Computed values

Sr2NiWO6 (strontium nickel tungstate) (space group No. 225), lattice fixed to that of Ba2NiWO6 by GGA-PBEsol (remark: doubtful) => reciprocal of the direction-averaged inverse hole effective mass 0.713 m0
vanadium aluminum oxide (VAl3O6) (space group No. 146) by GGA-PBE => largest on-site spin moment 1.827 μB
c-boron nitride, -1.5% uniaxial strain parallel to [111] by CHGNet 0.3.0 (machine-learned potential) (remark: without LO-TO splitting) => highest phonon wavenumber at q = 0 (without LO–TO splitting) 780 cm⁻¹; vs observed: unstrained BN (zinc blende (cubic), F-43m): highest zone-centre phonon 1056 cm⁻¹ (Raman scattering)
2H-copper indium oxide (space group No. 194), -3% (0001) biaxial strain, out-of-plane dimension fixed by GGA-PBEsol => mean nearest-neighbor separation 1.897 Å